How well do first-principles methods describe Ba3Er2P4S16 (Pbcn)?

Volume: calculated: PBE0 25.33 Å³/atom; B3LYP 26.95 Å³/atom; DFT-LDA 22.92 Å³/atom; r2SCAN+rVV10 24.48 Å³/atom; DFT (PBE) 25.69 Å³/atom; DFT (PBEsol) 23.94 Å³/atom; RPBE 27.59 Å³/atom; vdW-DF3-opt2 24.17 Å³/atom; HSE06 hybrid DFT 25.39 Å³/atom; r2SCAN0 25.05 Å³/atom; revTPSS 25 Å³/atom; r2SCAN meta-GGA 25.13 Å³/atom; BLYP 27.71 Å³/atom; HSEsol 24.18 Å³/atom | experiment: 24.56 Å³/atom (293 K, diffraction)